| compound | space group | method | calculated band gap [eV] | lab value |
|---|---|---|---|---|
| cesium yttrium copper sulfide (CsY2CuS4) | Cmcm, #63 | r2SCAN meta-GGA | 1.3 | - |
| Hf-Zn compound HfZn | Pm-3m, #221 | r2SCAN meta-GGA | 0.0 | - |
| TiTaAlC | P-3m1 | r2SCAN meta-GGA | 0.0 | - |
| K2 Si1 Te4 Zn1 | C2/c, #15 | HSE06 hybrid DFT | 1.8 | - |
| Mo3 Na2 O16 Te3 | C2, #5 | HSE06 hybrid DFT | 3.7 | band gap 2.95 eV |
| Y2(SeO3)2(SeO4) | C2/c | HSE06 hybrid DFT | 5.1 | - |
| chlorine (Cl) | Cmce, #64 | HSE06 hybrid DFT | 3.7 | - |
| tin tantalum selenide (SnTaSe2) | P-6m2, #187 | r2SCAN meta-GGA | 0.0 | - |